Calculated properties

With r2SCAN+rVV10, we obtain for Ga₇Ir₂Sc [I4/mmm, #139] an energy of formation of -0.50 eV/atom.

With r2SCAN+rVV10, we obtain for Cs3Bi7Se12 [Cm] an energy of formation of -0.72 eV/atom.

With r2SCAN meta-GGA, we obtain for Al₃Hf₃C₅ [P6₃/mmc, #194] an energy of formation of -0.72 eV/atom.

With HSE06 hybrid DFT, we obtain for MgCN₃H₃ [P6₃/m, #176] an energy of formation of -0.48 eV/atom.

Calculations on MgAs₂O₆ [P3̄1m, #162] with r2SCAN+U yield an energy of formation of -1.87 eV/atom.

With optB88-vdW, we obtain for Hf₂Se₃S₃ [Pm, #6] an energy of formation of -1.14 eV/atom.

Calculations on β-Si₃N₄ with r2SCAN meta-GGA yield an energy of formation of -1.28 eV/atom. Experimentally, it has a formation enthalpy of -828 kJ/mol, or -1.226 eV/atom (powder, 298.15 K, fluorine combustion calorimetry).

Calculations on Nb₂C [P3̄m1, #164] with r2SCAN meta-GGA yield an energy of formation of -0.58 eV/atom. When Nb2C (phase not stated) is measured, the formation enthalpy is -185.8 kJ/mol (298 K).

Calculations on SnMgCu₂Te₄ [I4̄2m, #121] with r2SCANh yield an energy of formation of -0.43 eV/atom.

Calculations on ZrGe₇F₃₂ [I4̄3m, #217] with optB86b-vdW yield an energy of formation of -2.56 eV/atom.

Calculations on FeLaGe₃ [I4mm, #107] with r2SCAN meta-GGA yield an energy of formation of -0.45 eV/atom.

With r2SCAN meta-GGA, we obtain for WGa₁₅Cu₁₆Se₂₄S₈ [P1, #1] an energy of formation of -0.56 eV/atom.

Calculations on Al₂SrO₄ [Pnma, #62] with HSE06 hybrid DFT yield an energy of formation of -2.98 eV/atom. In the lab, Al2SrO4 (P21) shows a formation enthalpy of -554.98 kcal/mol (298 K).

Calculations on AgGaTeSe [I212121] with r2SCAN+rVV10 yield an energy of formation of -0.39 eV/atom.

Calculations on FeDyO₃ orthoferrite with r2SCAN+U yield an energy of formation of -2.90 eV/atom. In experiments on it, the formation enthalpy is -1379 kJ/mol (compiled experimental thermochemistry).

With r2SCAN meta-GGA, we obtain for Zn₄Au₉ [I4/m, #87] an energy of formation of -0.16 eV/atom.

Calculations on Zr₂Ca₃O₇ [Cmc2₁, #36] with r2SCAN meta-GGA yield an energy of formation of -3.51 eV/atom.

Calculations on Zn3Mn2Ta4O16 [P1] with r2SCAN meta-GGA yield an energy of formation of -2.51 eV/atom.

Calculations on LiUF5 [I41/a] with r2SCAN+rVV10 yield an energy of formation of -3.82 eV/atom.

Calculations on Zn₈GaO₁₄B₂H₃ [C2, #5] with r2SCANh yield an energy of formation of -1.71 eV/atom.

Calculations on Na2CoGeO4 [Pc] with r2SCAN+U yield an energy of formation of -1.84 eV/atom.

With r2SCAN meta-GGA, we obtain for IrCa₂Si [Amm2, #38] an energy of formation of -0.64 eV/atom.

Calculations on CdCsP [P6₃/mmc, #194] with r2SCAN+rVV10 yield an energy of formation of -0.46 eV/atom.

With HSE06 hybrid DFT, we obtain for scotlandite (PbSO₃) an energy of formation of -1.28 eV/atom. In the lab, PbSO3 (phase not stated) shows a formation enthalpy of -669.9 kJ/mol (298 K).

With r2SCAN meta-GGA, we obtain for AuLaCaSi₃ [Fmmm, #69] an energy of formation of -0.80 eV/atom.

With r2SCAN meta-GGA, we obtain for TiCdCu₂SeS₃ [Cm, #8] an energy of formation of -0.82 eV/atom.

Calculations on Cr₇Zr₆ [R3̄m, #166] with DFT (PBEsol) yield an energy of formation of 0.06 eV/atom.

Calculations on SnTc₂Pa [Fm3̄m, #225] with r2SCAN meta-GGA yield an energy of formation of -0.24 eV/atom.

Calculations on HfTaGe [Pnma] with r2SCAN meta-GGA yield an energy of formation of -0.64 eV/atom.

Calculations on RuTi₈La₇Sb₈O₄₈ [C2, #5] with DFT (PBEsol) yield an energy of formation of -2.51 eV/atom.

Calculations on Pd₂S₃ [Pmmn, #59] with optB86b-vdW yield an energy of formation of -0.28 eV/atom.

With r2SCAN meta-GGA, we obtain for YGa [Cmcm] an energy of formation of -0.76 eV/atom. In the lab, YGa (Cmcm) shows a formation enthalpy of -140 kJ/mol, or -0.74 eV/atom (powder, high-temperature direct synthesis calorimetry).